DFT results

rhombohedral CrW3N4 (space group R-3m); PW91; calculated bandgap: 0.00 eV
rhombohedral FeCoSi4 (space group R-3m), uniaxially strained by +2.4% along [1-100]; PET-OMat-S (machine-learned potential); E_strained − E_unstrained: 3.061 meV per atom; longitudinal stress in uniaxial tension (+) or compression (−): 3.087 GPa
trigonal In2AlP3 (space group P3m1); PBE; Debye temperature from elastic constants: 341.5 K
orthorhombic CoNi2Si6 (space group Immm); PBEsol; average volume per atom: 12.7 Å³/atom
CdI2-type iron(II) bromide, uniaxially strained by -2% along [11-20]; rev-vdW-DF2; a-axis length: 3.670 angstrom; c: 6.247 angstrom; ρ: 4.979 g/cm³; ⟨dNN⟩: 2.589 angstrom; smallest first-neighbour distance of iron: 2.589 angstrom; longest Fe–neighbour distance in the first coordination sphere: 2.610 angstrom; vs measured: unstrained FeBr2 (P-3m1): a = 3.776, c = 6.227 Å (293 K, diffraction), density 4.636 g/cm³ (298 K)
hexagonal MoSSe (space group P-6m2); HSE06@PBE; calculated bandgap: 0.86 eV; vs measured: MoSSe (P3m1): optical gap 1.78 eV (film, 1 layer, 0 K, photoluminescence of the neutral exciton)
tetragonal InGa2Sb3 (space group I-4m2); PBE (remark: doubtful); shear modulus (VRH average): 21.82 GPa; modulus of elasticity (Hill average): 55.74 GPa; elastic stiffness coefficient c11: 72.31 GPa; elastic stiffness coefficient c12: 21.87 GPa; elastic stiffness coefficient c13: 30.68 GPa; elastic stiffness coefficient c33: 63.93 GPa
BaSr2P2O8 (space group R-3m); PBE; average volume per atom: 13.9 Å³/atom
rhombohedral Hf3N2 (space group R3m), biaxially strained by +1.6% in the (10-10) plane; PBE; c: 24.20 angstrom; ρ: 13.11 g/cm³; ⟨dNN⟩: 2.238 angstrom; smallest first-neighbour distance of nitrogen: 2.224 angstrom; longest N–neighbour distance in the first coordination sphere: 2.341 angstrom; strain component in the direction normal to (10-10): -1.132 %
K2NaAlF6 (space group Fm-3m), +1.5% biaxial strain in the (111) plane, other dimensions held; PBE (remark: doubtful); hole effective mass mh* harmonically averaged over directions: 4.203 m₀
cubic HfIn3N4 (space group Pm-3m); GFN1-xTB (tight binding); minimum optical phonon frequency ω_min at the Γ point (imaginary modes negative): -196.1 cm⁻¹
tetragonal Pd8PI (space group P-4); PET-MAD-S 1.6 (machine-learned potential); bulk modulus B: 120 GPa
tetragonal ScGa2AlN4 (space group P-42m), biaxially strained by -0.5% in the (001) plane; PET-OMAD-S (machine-learned potential); average volume per atom: 11.8 Å³/atom
PrMnAl2Sn2 (space group Cmcm); PBE (remark: 4f levels left out); calculated band gap on the k-point mesh, which may exceed the true gap (0 if below 0.1 eV): 0.00 eV
27R-silicon carbide; PBEsol; E_form: -0.27 eV/atom; vs measured: SiC (β, F-43m): formation enthalpy -65.27 kJ/mol (298.15 K)
monoclinic Al4GaP4Sb (space group Cm), biaxially strained by -1.5% in the (001) plane; PBE; a-axis length: 20.46 angstrom; unit-cell edge length b: 3.932 angstrom; c: 5.701 angstrom; ρ: 3.182 g/cm³; ⟨dNN⟩: 2.398 angstrom; smallest first-neighbour distance of aluminum: 2.364 angstrom
hexagonal InScS3 (space group P6_3/mmc); r²SCAN+rVV10; electron band mass: 1.03 m₀
monoclinic W3Ti4MoSi8 (space group Pm), biaxially strained by -0.8% in the (010) plane; r2SCAN; average DOS within approximately ±0.4 eV of the Fermi level: 0.571 states/eV per atom; E_strained − E_unstrained: 1.736 meV per atom; mean biaxial stress (tension positive): -2.612 GPa
L12 Ni3Ge, at the lattice parameters of Ni3Mn; PBE+D2; average Fermi velocity: 1.651 10⁵ m/s; largest single-site spin moment (m_max): 0.000 μB
tetragonal SnTiO4 (space group I4_1md); PBE; E_form: -2.30 eV/atom
trigonal Mg3Li2Au (space group P-3m1); LAK; calculated bandgap: 0.00 eV
orthorhombic TiNbSi2 (space group Pmmm), uniaxially strained by +1.5% along [010]; LDA; a-axis length: 3.489 angstrom; unit-cell edge length b: 3.796 angstrom; c: 4.406 angstrom; ρ: 5.604 g/cm³; ⟨dNN⟩: 2.578 angstrom; smallest first-neighbour distance of niobium: 2.578 angstrom
monoclinic titanium orthosilicate (space group P2), under +1.5% shear between [100] and [001]; PBEsol (remark: doubtful); electron band mass: 5.05 m₀
tetragonal Ag6InSn (space group P4/mmm); MACE-MPA-0 (machine-learned potential); bulk modulus B: 67 GPa
monoclinic lanthanum lutetium oxide (space group C2/m), uniaxially strained by -1.5% along [010]; PBE; a-axis length: 13.55 angstrom; unit-cell edge length b: 3.783 angstrom; c: 6.494 angstrom; ρ: 8.131 g/cm³; ⟨dNN⟩: 2.257 angstrom; smallest first-neighbour distance of lutetium: 2.102 angstrom
BaTiO3 (space group Amm2); PBE (remark: without LO-TO splitting); maximum zone-center phonon frequency (no LO-TO splitting): 551 cm⁻¹; vs measured: highest zone-centre phonon 532 cm⁻¹ (Raman scattering)
monoclinic Cd4AsPCl2 (space group Pm), Pm ordering, 62% unlike pairs; PET-OMat-S+D3(BJ) (machine-learned potential); average volume per atom: 26.5 Å³/atom
tetragonal NdNi4C4 (space group P4_2/n); PBE; a-axis length: 7.125 angstrom; c: 3.740 angstrom
trigonal InGa3Se4 (space group P3m1); PBEsol+D3(BJ); electron band mass: 0.08 m₀
monoclinic GaAlB2N4 (space group Cm), biaxially strained by -2.4% in the (001) plane; PBEsol; calculated bandgap: 3.61 eV
C15 Be2Ta, 12 GPa; r²SCAN+SOC; average volume per atom: 10.8 Å³/atom
rhombohedral PbBi2TiO6 (space group R3), (0001)-plane biaxial strain: +2%, cell clamped out of plane; MACE-MPA-0+D3(BJ) (machine-learned potential); E_strained − E_unstrained: 9.773 meV per atom; mean biaxial stress (tension positive): 4.875 GPa